PET-OMat-S (machine-learned potential) predicts that the sodium silver iodide NaAg₃I₄ (P-43m) has a volume of 38 Å³ per atom.
LDA predicts that NiAs-type CrSb (P63/mmc) (at 2.5 GPa) has a volume of 18 Å³ per atom. Experimentally, CrSb (P63/mmc) at ambient pressure has a volume of 19.88 Å³/atom (diffraction).
MEAM (force field) gives Fe₂CoNi₅ intermetallic (Pmmm) (-2.4% biaxial strain parallel to (100)) a volume of 11 Å³ per atom.
PBE+rVV10L gives GeSi5 (P3m1) a volume of 21 Å³ per atom.
CHGNet 0.3.0+D3(BJ) (machine-learned potential) gives the bismuth telluride Bi₂Te₃ (R-3m) a volume of 34 Å³ per atom. In experiments on it, the volume is 33.87 Å³/atom (diffraction).
PET-OMAD-S (machine-learned potential) gives the indium aluminum nitride InAl₅N₆ (Cm) a volume of 11 Å³ per atom.
r²SCAN+D3(BJ) gives α-Bi2Pd (C2/m) (started as C2/m) a volume of 25 Å³ per atom. Experimentally, it has a volume of 24.95 Å³/atom (diffraction).
rSCAN gives Sc2PBr (P4/mmm) (at 8 GPa) a volume of 17 Å³ per atom.
MACE-MPA-0 (machine-learned potential) predicts that the silver copper antimonide AgCu₂Sb (P3m1) (uniaxial strain ∥ [11-20]: +1.5%) has a volume of 18 Å³ per atom.
MACE-MPA-0 (machine-learned potential) predicts that Fe₃Co₂Ni intermetallic (Cmmm) (-0.75% biaxial strain parallel to (010)) has a volume of 12 Å³ per atom.
LDA predicts that the titanium iridium silicide Ti₃IrSi₄ (Pm) (uniaxial strain ∥ [100]: -1.5%) has a volume of 14 Å³ per atom.
rigid-ion Morse (force field) gives the barium tin titanium oxide Ba₂SnTiO₆ (P4/mmm) (uniaxial strain ∥ [100]: +3%) a volume of 14 Å³ per atom.